| compound | space group | system | method | longitudinal wave velocity of the polycrystalline aggregate [km s⁻¹] | aggregate shear-wave velocity VS [km s⁻¹] | θD from elastic constants [K] | lab value |
|---|---|---|---|---|---|---|---|
| Mg4TeSe3 | P-43m | - | MACE-MPA-0 (machine-learned potential) | 4.544 | 2.282 | 248.8 | - |
| L12 NbRu3 | Pm-3m | at 7.5 GPa | PET-OMAD-S (machine-learned potential) | 6.374 | 3.318 | 459.7 | - |
| Au2Bi | Fd-3m | - | PET-MAD-S 1.6 (machine-learned potential) | 2.999 | 1.087 | 131.9 | Debye temperature 153 K (cubic Laves phase, single crystal, calorimetric, low-temperature heat capacity) |
| copper selenide CuSe | F-43m | lattice parameters set to CuS values | PET-MAD-S 1.6 (machine-learned potential) | 5.016 | 0.807 | 106.3 | - |
| KBaZrNbO6 | F-43m | - | MACE-MPA-0 (machine-learned potential) | 7.219 | 4.118 | 559.6 | - |
| rock salt SnS | Fm-3m | lattice parameters set to SnSe values | GGA-PBE | 3.870 | 2.361 | 256.8 | unstrained SnS (Pnma): longitudinal speed of sound 3715 m/s, or 3.715 km/s (ultrasonic pulse echo), transverse speed of sound 1701 m/s (ultrasonic pulse echo); unstrained SnS (orthorhombic, Pnma): Debye temperature 270 K (80 K) |
| sodium scandium zirconium oxide NaScZr2O6 | Fm-3m | - | MACE-MPA-0 (machine-learned potential) | 7.878 | 4.165 | 572.0 | - |
| cobalt nitride Co4N | Pm-3m | lattice parameters set to Mn4N values | SevenNet-l3i5 (machine-learned potential) | 5.702 | 2.385 | 367.0 | - |